Calculated properties

According to DFT-LDA, CuAu-type LiBi has a bulk modulus B0 of 42 GPa. At the r2SCAN+rVV10 level, SrAg2SnSe4 in I222 shows a bulk modulus B0 of 40 GPa. At the r2SCAN+rVV10 level, ZnHPO4·H2O in P-1 shows a bulk modulus B0 of 29 GPa. At the DFT (r2SCAN) level, Ce2O2(CN2) in P-3m1 shows a bulk modulus B0 of 108 GPa. At the r2SCAN+rVV10 level, Ca4Se3S in R3m shows a bulk modulus B0 of 38 GPa. At the r2SCAN+U level, BaSrNiWO6 in F-43m shows a bulk modulus B0 of 150 GPa. At the r2SCAN+U level, Sr2Pb2CuFeO6 in Pnc2 shows a bulk modulus B0 of 84 GPa. According to r2SCAN+rVV10, Ba2BiInS5 in Cmc2_1 has a bulk modulus B0 of 46 GPa. According to DFT (r2SCAN), NbAu in Cmme has a bulk modulus B0 of 166 GPa. At the r2SCAN+rVV10 level, Bi2SnSe4 in R3m shows a bulk modulus B0 of 33 GPa. At the DFT (r2SCAN) level, NiPdGe2 in P2_1/m shows a bulk modulus B0 of 144 GPa. According to r2SCAN+U+rVV10, CdMn2Cl6 in P-31m has a bulk modulus B0 of 24 GPa. At the DFT (r2SCAN) level, Y7Rh3 in P6_3mc shows a bulk modulus B0 of 62 GPa. According to DFT (PBEsol), La4SbTe7 in P-4m2 has a bulk modulus B0 of 60 GPa. At the r2SCAN+U level, elpasolite Cs2KCuF6 shows a bulk modulus B0 of 41 GPa. According to DFT (r2SCAN), murchisite (Cr5S6) in P-31c has a bulk modulus B0 of 82 GPa. In the lab, Mo (Im-3m) shows a bulk modulus of 260.7 GPa (ultrasonic interferometry). At the DFT (r2SCAN) level, Mo in Im-3m shows a bulk modulus B0 of 273 GPa. According to r2SCAN+U, Mn(BF4)F in C2/c has a bulk modulus B0 of 25 GPa. At the r2SCAN+rVV10 level, PbY2Te4 in P2/m shows a bulk modulus B0 of 38 GPa. According to r2SCAN+U, LiMn2O(PO4)2 in Pnma has a bulk modulus B0 of 91 GPa. At the r2SCAN+rVV10 level, chalcopyrite MgSiP2 in I-42d shows a bulk modulus B0 of 80 GPa. At the DFT (r2SCAN) level, ZrNbSi in Pnma shows a bulk modulus B0 of 160 GPa. According to DFT (r2SCAN), Ti3Re2Pd in P4/mmm has a bulk modulus B0 of 209 GPa. At the DFT (r2SCAN) level, Sr2PbO4 in Pbam shows a bulk modulus B0 of 104 GPa.